DFT results

- V3W in Fm-3m, No. 225: PBEsol (remark: without LO-TO splitting) highest optical phonon frequency at Γ 288 cm^-1
- InAl2GaO6 in R3, No. 146: r2SCAN average electron effective mass 0.33 mₑ
- antifluorite Rb2S: r2SCAN+D3(BJ) VRH shear modulus G 7.66 GPa, Young's modulus (Voigt–Reuss–Hill average) 20.20 GPa, elastic stiffness c11 30.89 GPa, elastic stiffness c12 12.45 GPa, elastic stiffness c44 6.76 GPa
- AlTaO4 in Cmc2_1, No. 36: MACE-MPA-0 (machine-learned potential) average volume per atom 12.2 Å^3/atom [lab value: AlTaO4 (C2/m): volume 11.73 Å³/atom (diffraction)]
- NbMoS4 in P-6m2, No. 187, +2% biaxial strain in the (0001) plane: LDA calculated VBM–CBM gap 0.00 eV
- AuSbAsCl in P3m1, No. 156: r2SCAN+rVV10 density of states N(E) averaged over approximately EF ± 0.2 eV 0.370 states/eV per atom
- AgCu2In in F-43m, No. 216: PBEsol density of states N(E) averaged over approximately EF ± 0.2 eV 0.267 states/eV per atom, Fermi velocity averaged over the Fermi surface 12.86 10⁵ m/s
- GeSi2C3 in P6_3mc, No. 186, -0.8% biaxial strain in the (11-20) plane: MACE-MPA-0 (machine-learned potential) average volume per atom 11.0 Å^3/atom
- Cs3Bi7Se12 in Cm, No. 8, +1% uniaxial strain along [100]: HSE06@PBE calculated VBM–CBM gap 1.06 eV
- TiMoS5 in Pmn2_1, No. 31, at 1 GPa: PBEsol (remark: doubtful: the cell's symmetry or starting geometry may have kept it from a lower structure) a-axis lattice constant 4.660 angstrom, lattice constant b 4.790 angstrom, unit-cell edge length c 13.93 angstrom, density 3.248 g/cc, mean nearest-neighbour distance 2.220 angstrom, shortest bond length from S to its first coordination sphere 2.113 angstrom
- HfMo2 in Fd-3m, No. 227: PBE (remark: without LO-TO splitting) highest optical phonon frequency at Γ 329 cm^-1
- t-LaNbO4, at 5 GPa: PBEsol average volume per atom 13.2 Å^3/atom [lab value: LaNbO4 (C2/c) at ambient pressure: volume 13.85 Å³/atom (diffraction)]
- MnNi2Si in Fm-3m, No. 225: PBEsol a-axis lattice constant 5.620 angstrom, density 7.498 g/cc, mean nearest-neighbour distance 2.434 angstrom
- Ba2FeMoSe6 in I4/m, No. 87: r2SCAN+rVV10 spin polarization near EF 1.29 %, largest local spin magnetic moment μ_spin 3.143 μB
- double perovskite Sr2MgWO6 in I4/m, No. 87, +2% biaxial strain in the (001) plane, other dimensions held: HSE06@PBE calculated minimum vertical band gap 4.751 eV [lab value: unstrained Sr2MgWO6 (I4/m): optical gap 3.6 eV (onset of absorption, approximate)]
- inverse perovskite Ca3PbO: AM05 (remark: without LO-TO splitting) highest optical phonon frequency at Γ 285 cm^-1